First-principles data

Within r2SCAN+U, Rh2CoCaO5 (space group Cmcm, No. 63) is found to have a cell volume per atom of 10.8 Å³ per atom.
TaAgCa2O6 (space group P2_1/m, No. 11) was studied in r²SCAN, where its cell volume per atom equals 12.9 Å³ per atom.
Within r2SCAN+rVV10, B2P2H10 (space group P1, No. 1) is found to have a cell volume per atom of 10.0 Å³ per atom.
Within HSE06, LaMo3O6 (space group P-1) is found to have a cell volume per atom of 12.8 Å³ per atom.
In4S3 (space group Pnma, No. 62) was studied in r²SCAN, where its cell volume per atom equals 28.6 Å³ per atom.
Within r2SCAN+D4, GeS (space group Cmc2_1, No. 36) is found to have a cell volume per atom of 26.4 Å³ per atom. When GeS (Pnma) is measured, the volume is 20.54 Å³/atom (diffraction).
In4Ge4Si4AsP3 (space group P21) was studied in r2SCAN+rVV10, where its cell volume per atom equals 23.4 Å³ per atom.
Within r²SCAN, Zn2La (space group P6/mmm, No. 191) is found to have a cell volume per atom of 22.9 Å³ per atom. Experimentally, Zn2La (Imma) has a volume of 23.00 Å³/atom (diffraction).
CuTlSb2Te4 (space group R3m, No. 160) was studied in r2SCANh, where its cell volume per atom equals 31.4 Å³ per atom.
Within r²SCAN, PtLa2P2 (space group Pnma, No. 62) is found to have a cell volume per atom of 24.3 Å³ per atom.
Ag5YBa2S6 (space group C2/m, No. 12) was studied in r²SCAN, where its cell volume per atom equals 23.3 Å³ per atom.
GaSO3Cl2F (space group P1, No. 1) was studied in r2SCAN+rVV10, where its cell volume per atom equals 19.8 Å³ per atom.
Within r2SCAN+rVV10, alpha-HgS is found to have a cell volume per atom of 23.8 Å³ per atom. Measurements on it find a volume of 23.55 Å³/atom (diffraction).
Within r2SCAN+rVV10, Sn4AlInNa2 (space group P2_1, No. 4) is found to have a cell volume per atom of 28.3 Å³ per atom.
KB6 (space group Pm-3m, No. 221) was studied in r²SCAN, where its cell volume per atom equals 10.7 Å³ per atom.
Within r²SCAN, CaFeCoB6 (space group Imm2) is found to have a cell volume per atom of 8.8 Å³ per atom.
LaCa2Na5N2 (space group P3m1, No. 156) was studied in vdW-DF-cx, where its cell volume per atom equals 29.0 Å³ per atom.
OsAs2P2 (space group P2_1/c, No. 14) was studied in r2SCAN+rVV10, where its cell volume per atom equals 17.0 Å³ per atom.
InSi2P (space group P2_1/m, No. 11) was studied in r2SCAN+rVV10, where its cell volume per atom equals 22.5 Å³ per atom.
Within r²SCAN, Zn4PtNi3 (space group P4/mmm, No. 123) is found to have a cell volume per atom of 12.3 Å³ per atom.
Within r²SCAN, TiBaSi2O7 (space group P4/mbm, No. 127) is found to have a cell volume per atom of 13.7 Å³ per atom. In the lab, TiBaSi2O7 (P-1) shows a volume of 13.37 Å³/atom (295 K, diffraction).
Ge3Te4S2 (space group Fdd2) was studied in r²SCAN, where its cell volume per atom equals 38.5 Å³ per atom.
HgBeTe2 (space group I-42d) was studied in r2SCAN+rVV10, where its cell volume per atom equals 27.7 Å³ per atom.
V7Ta5O24 (space group Pm, No. 6) was studied in r2SCAN+U, where its cell volume per atom equals 10.9 Å³ per atom.
Hf2Si (space group I4/mcm) was studied in r²SCAN, where its cell volume per atom equals 18.5 Å³ per atom.
ScZr2Te2 (space group I4mm) was studied in r2SCAN+rVV10, where its cell volume per atom equals 26.3 Å³ per atom.
Within r2SCAN+rVV10, AlGaSe3 (space group R3m, No. 160) is found to have a cell volume per atom of 22.9 Å³ per atom.
PdCa9 (space group P-3m1, No. 164) was studied in r²SCAN, where its cell volume per atom equals 40.1 Å³ per atom.
rock-salt ThSe was studied in r²SCAN, where its cell volume per atom equals 26.2 Å³ per atom. As measured, ThSe (Fm-3m) has a volume of 25.19 Å³/atom (diffraction).
Within r2SCAN+U, MoO3 (space group Pmc21) is found to have a cell volume per atom of 13.6 Å³ per atom. When MoO3 (Pnma) is measured, the volume is 12.69 Å³/atom (diffraction).
Tl4Si2Te5Se (space group P2_1, No. 4) was studied in r2SCAN+rVV10, where its cell volume per atom equals 31.8 Å³ per atom.
Within r²SCAN, Al2GeTe (space group I-42d, No. 122) is found to have a cell volume per atom of 26.8 Å³ per atom.